Computed values

Sc₄Co₆InGa (P3̄m1, trigonal)
functional: PBEsol
remark: doubtful
density of states N(E) averaged over approximately EF ± 0.4 eV: 1.149 states/eV per atom
spin polarisation near the Fermi level: -23.57 %
max. atomic spin moment ms: 0.358 μ_B

SrRhGeSi₂ (I4mm, tetragonal)
functional: r²SCAN
density of states N(E) averaged over approximately EF ± 0.4 eV: 0.363 states/eV per atom

ordered Zr₀.₅Ti₀.₅F₃ (R3̄m, rhombohedral), substitutional hafnium impurity at the zirconium site (HfZr), substitution level 1/4
functional: LDA
density of states N(E) averaged over approximately EF ± 0.4 eV: 0.468 states/eV per atom
net μ_spin per cell: 0.000 μ_B
max. atomic spin moment ms: 1.403 μ_B

FeSn2 (I4/mcm)
functional: HISS
remark: not the ground state
density of states N(E) averaged over approximately EF ± 0.4 eV: 0.319 states/eV per atom
spin polarisation near the Fermi level: -1.55 %
max. atomic spin moment ms: 2.914 μ_B
experiment: ordered moment = 1.7 μB (for Fe, 5 K, magnetic structure in MAGNDATA)

Ca₃Pd₈Au (Cm, monoclinic)
functional: rev-vdW-DF2
density of states N(E) averaged over approximately EF ± 0.4 eV: 0.572 states/eV per atom

L12 VCo₃, substitutional lead impurity at the cobalt site (Pb_Co), substitution level 1/24
functional: r²SCAN+SOC
density of states N(E) averaged over approximately EF ± 0.4 eV: 0.819 states/eV per atom

Zr₃NbC₄ (Cmmm, orthorhombic)
functional: HSE06
density of states N(E) averaged over approximately EF ± 0.4 eV: 0.189 states/eV per atom

Hf₃SnN₂ (P6₃/mmc, hexagonal), neutral nitrogen vacancy defect (VN), 36 atoms/cell
functional: PBEsol
density of states N(E) averaged over approximately EF ± 0.4 eV: 0.330 states/eV per atom

V₈W₅ (R3̄m, rhombohedral)
functional: optB88-vdW
density of states N(E) averaged over approximately EF ± 0.4 eV: 0.960 states/eV per atom

Mg₆AuBi₂ (P6̄2m, hexagonal)
functional: r²SCAN
density of states N(E) averaged over approximately EF ± 0.4 eV: 0.220 states/eV per atom

D019 WIr₃ (P6₃/mmc, hexagonal), substitutional indium impurity at the iridium site (InIr), substitution level 1/18
functional: LDA
density of states N(E) averaged over approximately EF ± 0.4 eV: 0.616 states/eV per atom

Nb6IrNi (Pm-3), Ag substituting for Ir, 1 in 4
functional: OFR2
density of states N(E) averaged over approximately EF ± 0.4 eV: 0.981 states/eV per atom

Zr₅TaSb₂ (C2/c, monoclinic), substitutional phosphorus impurity at the antimony site (PSb), substitution level 1/8
functional: HSE06
density of states N(E) averaged over approximately EF ± 0.4 eV: 0.616 states/eV per atom

Fe₃Al (Fm3̄m, cubic), substitutional niobium impurity at the iron site (NbFe) (next to 4 Al and 4 Fe), substitution level 1/24
functional: PBEsol
density of states N(E) averaged over approximately EF ± 0.4 eV: 0.999 states/eV per atom
spin polarisation near the Fermi level: -18.98 %
net μ_spin per cell: 42.23 μ_B
max. atomic spin moment ms: 2.349 μ_B

In4NP2As (Pmm2)
functional: HSE12
density of states N(E) averaged over approximately EF ± 0.4 eV: 0.022 states/eV per atom

Hf₃AlC₂ MAX phase, neutral hafnium vacancy defect (VHf) (3-fold site), 36 atoms/cell
functional: v2-sregTM
density of states N(E) averaged over approximately EF ± 0.4 eV: 0.293 states/eV per atom

Ru₂Ni₃CuAl₆ (P4mm, tetragonal), neutral antisite nickel on the copper sublattice (NiCu), 48 atoms/cell
functional: PBEsol
density of states N(E) averaged over approximately EF ± 0.4 eV: 0.452 states/eV per atom

TaWSi (Pnma, orthorhombic), neutral antisite tantalum on the silicon sublattice (TaSi), 24 atoms/cell
functional: HSE06
density of states N(E) averaged over approximately EF ± 0.4 eV: 0.436 states/eV per atom

In₂BSb₃ (I4̄m2, tetragonal), substitutional bismuth impurity at the antimony site (BiSb) (next to 2 B), substitution level 1/15
functional: LDA
density of states N(E) averaged over approximately EF ± 0.4 eV: 0.167 states/eV per atom

USiS (P4/nmm, tetragonal)
functional: r²SCAN
density of states N(E) averaged over approximately EF ± 0.4 eV: 0.927 states/eV per atom
spin polarisation near the Fermi level: 76.85 %
max. atomic spin moment ms: 2.061 μ_B

A15 Ta₃Au, substitutional titanium impurity at the gold site (TiAu), substitution level 1/8
functional: optB88-vdW
density of states N(E) averaged over approximately EF ± 0.4 eV: 1.032 states/eV per atom

ZrIrIn5 (P4/mmm), neutral Ir vacancy, 28-atom cell
functional: PBEsol
density of states N(E) averaged over approximately EF ± 0.4 eV: 0.456 states/eV per atom

Sr₂CaAu₂ (P4/mbm, tetragonal)
functional: HISS
density of states N(E) averaged over approximately EF ± 0.4 eV: 0.483 states/eV per atom

W3Si5C8 (Pm)
functional: optPBE-vdW
density of states N(E) averaged over approximately EF ± 0.4 eV: 0.364 states/eV per atom